With DFT-r2SCAN, we obtain for Cu3MgSc2 (P-3m1) an atomic volume of 16.4 Å3/atom.
Calculations on TiSr4N4 (P-1) with DFT-HSE06 yield an atomic volume of 18.3 Å3/atom.
Calculations on SrO2 (I4/mmm) with r²SCAN+rVV10 yield an atomic volume of 13.7 Å3/atom. When SrO2 (I4/mmm) is measured, the volume is 13.76 Å³/atom (diffraction).
Calculations on Pb2ZrTiO6 (P4mm) with DFT-r2SCAN yield an atomic volume of 13.8 Å3/atom.
Calculations on MgGeP2O8 (C2/m) with DFT-r2SCAN yield an atomic volume of 10.5 Å3/atom.
Calculations on GaSCl (Pca21) with r²SCAN+rVV10 yield an atomic volume of 23.6 Å3/atom.
With r²SCAN+rVV10, we obtain for InAgSiSe4 (I-4) an atomic volume of 25.4 Å3/atom.
Calculations on ordered Mg0.5Zn0.5SiP2 (I-4) with r²SCANh yield an atomic volume of 19.9 Å3/atom.
With r²SCAN+rVV10, we obtain for K2CN2 (C2/m) an atomic volume of 17.5 Å3/atom.
With DFT-r2SCAN, we obtain for Zn2Zr4O (C2/m) an atomic volume of 17.5 Å3/atom.
With r²SCAN+rVV10, we obtain for Pb2Te3 (C2/c) an atomic volume of 34.0 Å3/atom.
With DFT-HSE06, we obtain for xenotime-type DyAsO4 an atomic volume of 13.1 Å3/atom. Measurements on DyAsO4 (I41/amd) find a volume of 13.10 Å³/atom (diffraction).
With DFT-r2SCAN, we obtain for ZrMgLi (P4/nmm) an atomic volume of 21.8 Å3/atom.
With DFT-r2SCAN, we obtain for Al5Bi3O12 (Ia-3d) an atomic volume of 11.5 Å3/atom.
With r²SCAN+rVV10, we obtain for 1T-ZrSe2 an atomic volume of 25.6 Å3/atom.
With DFT-r2SCAN, we obtain for Ga4Cu4La3 (Immm) an atomic volume of 20.7 Å3/atom.